Benchmark for Pr2Co2Al (C2/c)

### Volume
| source | value | notes |
|---|---|---|
| GGA-PBE | 20.3 Å³/atom | calculated |
| r²SCAN | 20.71 Å³/atom | calculated |
| lab | 20.27 Å³/atom | diffraction |